DFT results

Task: estimate the LDA+U result for Ni3TeO6 (R3).
Answer: twist of the spin spiral, by the generalised Bloch theorem 0 ° per nm

Q: What does r²SCAN+U give for Ni2InAlO5 (P2_1)?
A: The energy of formation is -2.00 eV per atom.

Task: estimate the r²SCAN+rVV10 result for Cr2SiBi (P-1) (remark: the magnetic order is undecided).
Answer: net moment 0.00 μB per atom

Task: estimate the DFT (r2SCAN) result for Co3RhSi2 (R-3m) (remark: the magnetic order is undecided).
Answer: largest atomic moment 1.76 μB, magnetisation 0.62 T, size of the spin polarisation at Fermi level 36 % and lead of parallel spins over the best other order 0.0 meV per magnetic atom

Task: estimate the DFT (r2SCAN) result for a (201)-oriented surface of V5CrGa3N3 (C2/m).
Answer: work function 4.31 eV

Q: What does HSEsol give for Cu3Al20Sb21 (P3)?
A: The calculated least direct gap is 1.37 eV, the calculated band gap with spin-orbit coupling is 1.08 eV, the density is 4.49 g/cm³ and the energy above competing phases is 44 meV/atom.

Q: What does DFT (r2SCAN) give for ScRuSn2 (P4_2/mnm)?
A: The energy of formation is -0.28 eV per atom.

Q: What does DFT (r2SCAN) give for CaVO3F (Pnma)?
A: The volume is 11.8 Å³ per atom.

Q: What does r²SCAN+rVV10 give for ZnMnSe2 (Pmn21)?
A: The shear modulus is 20 GPa and the Young's modulus is 55 GPa.

Task: estimate the hybrid DFT (HSE06) result for Cs6MgGe6Si2 (Pa-3).
Answer: calculated least direct gap 2.20 eV, density 3.41 g/cm³ and energy above competing phases 9 meV/atom

Task: estimate the DFT (r2SCAN) result for PdAl2O4 (P2_1/c).
Answer: energy of formation -2.38 eV per atom

Q: What does DFT (r2SCAN) give for Cs5KAsI3 (P2_1/m)?
A: The energy of formation is -1.23 eV per atom.

Task: estimate the r²SCAN+U result for NaBiCu2F8 (I422).
Answer: largest atomic moment 0.79 μB, magnetisation 0.00 T and lead of parallel spins over the best other order -1 meV per magnetic atom

Task: estimate the DFT (r2SCAN) result for AlMo2N5 (P3m1).
Answer: density 6.19 g/cm³, energy above competing phases 89 meV/atom, cohesive energy 5.50 eV/atom and states at Fermi level 0.05 per eV per atom

Q: What does hybrid DFT (HSE06) give for NaCl-type LiI?
A: The calculated least direct gap is 5.27 eV.
Experimentally, LiI (Fm-3m) has an optical gap of 5.94 eV (lowest exciton peak).

Task: estimate the vdW-DF3-opt2 result for Ge3As2Te6 (R-3m).
Answer: energy of formation -0.05 eV per atom